Simulation summary

compound	symmetry	system	method	result	observed
TaCoSi	Pnma	no spin	r²SCAN	cell volume per atom 13 Å^3/atom	-
LiTi$_{2}$Cl$_{6}$	Fdd2	-	GGA-PBE	formation enthalpy -1.6 eV/atom	-
RbHgAs	P6$_{3}$/mmc	-	HSEsol	formation enthalpy -0.4 eV/atom	-
vanadium diiodide	Fd-3m	-	r²SCAN+U+rVV10	net magnetic moment μ 0.0 μ_B/atom	-
TlCuF$_{6}$	R-3	-	r²SCAN	net magnetic moment μ 0.0 μ_B/atom	-
Mo3SeS3	R-3	-	r²SCAN+rVV10	net magnetic moment μ 0.0 μ_B/atom	-
cesium copper tribromide	C222$_{1}$	-	r²SCAN+rVV10	current spin polarization along the optimal direction 0.0 %	-
LaAcAg$_{2}$As$_{4}$	Cmm2	-	r²SCAN+rVV10	calculated band gap 0.0 eV	-
Tl2PtF6	Fm-3m	-	HSE	calculated band gap 4.4 eV	-
Pr$_{2}$NiSiO$_{6}$	R-3	-	r²SCAN	cell volume per atom 11 Å^3/atom	-
La4Cu2Fe2O11	Pm	-	r²SCAN+rVV10	formation enthalpy -2.6 eV/atom	-
BaRuH$_{8}$	P4/nnc	-	HSE	calculated band gap 4.6 eV	-
orthorhombic YMO	-	-	r²SCAN	maximum local magnetic moment 3.23 Bohr magnetons; volume magnetization μ$_{0M}$ 0.00 T; energetic preference for ferromagnetism over the lowest-lying alternative ordering -6 meV per magnetic atom	ordered moment = 3.89 μB (for Mn, 1.7 K, neutron powder diffraction); YMnO3 (hexagonal, P63cm): saturation moment per atom = 0.04 μB (in a saturating field, average per Mn over oxygen-deficient strained film on Al2O3 with coexisting ferromagnetic and antiferromagnetic regions, SQUID magnetometry)
PdTiF$_{8}$	C2	compare: unasked	BEEF-vdW	E$_{f}$ (BEEF-vdW) -2.339 eV/atom; σ(ΔE$_{f}$) over the BEEF-vdW ensemble 0.200 eV/atom	-
BaPdP$_{2}$	Cmcm	-	r²SCAN	formation enthalpy -0.7 eV/atom	-
ordered Cs$_{0.2}$Li$_{0.8}$Cl	Pmmn	-	GGA-PBE	cell volume per atom 23 Å^3/atom	-
ScMgB	P-3m1	-	r²SCAN	cell volume per atom 17 Å^3/atom	-
MnC2O5	Fd-3m	-	r²SCAN+U+rVV10	calculated smallest valence-to-conduction band separation at the same k-point 5.18 eV	-
YH$_{2}$Cl	P2$_{1}$/m	-	r²SCAN+rVV10	calculated band gap 3.5 eV	-
Tl$_{2}$MnO$_{3}$	P2$_{1}$/m	-	r²SCAN+U	calculated smallest valence-to-conduction band separation at the same k-point 1.82 eV	-
defect stannite zinc gallium selenide	-	-	HSEsol	calculated smallest valence-to-conduction band separation at the same k-point 2.07 eV; mass per unit volume 5.29 g/cc; E$_{compound}$ − E$_{competing}$ phases 7 meV atom⁻¹	band gap = 2.44 eV (defective stannite, single crystal, 0 K, temperature-dependent optical absorption); ZnGa2Se4 (defect chalcopyrite, I-4): density = 5.21 g/cm³ (structure uncertain)
beta-ferrous sulphate	-	-	r²SCAN+U+rVV10	calculated smallest valence-to-conduction band separation at the same k-point 3.50 eV	-
RbBS$_{3}$	P2$_{1}$/c	-	GGA-PBE	net magnetic moment μ 0.0 μ_B/atom	-
WIr5P	P4/mmm	-	r²SCAN	cell volume per atom 14 Å^3/atom	-
lutetium(III) selenide	C2/m	-	HSE	calculated band gap 1.3 eV	-
LiCo$_{2}$O$_{3}$	C2/m	-	HSE	cell volume per atom 9 Å^3/atom	-
TmIr$_{4}$B$_{4}$	P4$_{2}$/nmc	-	GGA-PBE	mass per unit volume 15.10 g/cc; E$_{compound}$ − E$_{competing}$ phases 39 meV atom⁻¹; DOS at the Fermi level 0.40 per eV per atom	-
dimercury dichloride	P2$_{1}$/c	-	r²SCAN+rVV10	E$_{compound}$ − E$_{competing}$ phases 30 meV atom⁻¹	-
cesium hexachlorocerate(IV)	I4/m	-	GGA-PBE	net magnetic moment μ 0.0 μ_B/atom	-
Lu$_{2}$MnPt$_{2}$	Cmmm	-	r²SCAN	formation enthalpy -0.9 eV/atom	-
Eu2SiS4	Fddd	-	GGA-PBE	maximum local magnetic moment 6.80 Bohr magnetons; volume magnetization μ$_{0M}$ 0.89 T; modulus of the electron spin polarization P(E$_{F}$) 99 %; energetic preference for ferromagnetism over the lowest-lying alternative ordering 4 meV per magnetic atom	-
V$_{6}$WRe	Pm-3	-	r²SCAN	net magnetic moment μ 0.0 μ_B/atom	-